B2IrLuNi2 in Cmmm / DFT (r2SCAN) / volume: 11.5 Å³ per atom
CuF2K in I41/amd / DFT (r2SCAN) / volume: 16.3 Å³ per atom
Ga4LiMn6Sn2 in Amm2 / DFT (r2SCAN) / volume: 16.4 Å³ per atom
B6Bi2O9S3 in P-1 / r2SCAN+rVV10 / volume: 13.9 Å³ per atom
Cu2S4Tl2Zr in P42/mcm / r2SCAN+rVV10 / volume: 22.6 Å³ per atom
Gd2LuNi3Pb3 in Amm2 / DFT (r2SCAN) / volume: 20.7 Å³ per atom
BiCaSr in I4/mmm / DFT (r2SCAN) / volume: 36.1 Å³ per atom
NbTi in Fd-3m, no spin / DFT-PBE / volume: 17.6 Å³ per atom
Cd2MnO6Ti in R3 / DFT-PBE / volume: 11.9 Å³ per atom
B4NbS2Ta3 in P3m1, no spin / r2SCAN+rVV10 / volume: 13.2 Å³ per atom
LuCuSe2 in P3m1 / r2SCAN+rVV10 / volume: 21.9 Å³ per atom
AgCdRbTe2 in I-4m2 / DFT (r2SCAN) / volume: 32.7 Å³ per atom
CsPbSm in P4/nmm / DFT (r2SCAN) / volume: 46.8 Å³ per atom
Ge6Hf4Ir7 in Im-3m / DFT (r2SCAN) / volume: 15.9 Å³ per atom
Ca2GdSiBr3 in P4/mmm / DFT (r2SCAN) / volume: 29.6 Å³ per atom
α-Cl4Th / DFT (r2SCAN) / volume: 27.3 Å³ per atom [experimental value: Cl4Th (I41/amd): volume 26.98 Å³/atom (diffraction)]